At the r2SCAN level, GeSn4C in Cm (at 4.5 GPa) (remark: without LO-TO splitting) shows a maximum zone-center phonon frequency (no LO-TO splitting) of 636 cm^-1. According to HSE06, AuSnSb in F-43m, No. 216 (remark: without LO-TO splitting) has a maximum zone-center phonon frequency (no LO-TO splitting) of 91 cm^-1. According to PET-OMat-S (machine-learned potential), HgZnSeTe in P3m1 (remark: without LO-TO splitting) has a maximum zone-center phonon frequency (no LO-TO splitting) of 206 cm^-1. At the LDA level, ZrGa2 in P6/mmm, No. 191 (remark: without LO-TO splitting) shows a maximum zone-center phonon frequency (no LO-TO splitting) of 310 cm^-1. At the r2SCAN level, Ca3Sn2PbTe6 in C2/m, No. 12 (remark: without LO-TO splitting) shows a maximum zone-center phonon frequency (no LO-TO splitting) of 162 cm^-1. At the GFN1-xTB (tight binding) level, wurtzite Si0.5Ge0.5 (at 2 GPa) (remark: without LO-TO splitting) shows a maximum zone-center phonon frequency (no LO-TO splitting) of 348 cm^-1. Measurements on Si0.5Ge0.5 (diamond-type random alloy, Fd-3m) find a highest zone-centre phonon of 490 cm⁻¹ (film, 300 K, Raman scattering). At the PBEsol level, ordered Ga0.75Al0.25Sb0.5As0.5 in Pmm2, No. 25 (remark: without LO-TO splitting) shows a maximum zone-center phonon frequency (no LO-TO splitting) of 345 cm^-1. According to PET-OMAD-S+D3(BJ) (machine-learned potential), ordered Mg0.25Cd0.25Hg0.5Se in I-42m, No. 121 (+1.6% uniaxial strain along [100], other dimensions held) (remark: without LO-TO splitting) has a maximum zone-center phonon frequency (no LO-TO splitting) of 281 cm^-1.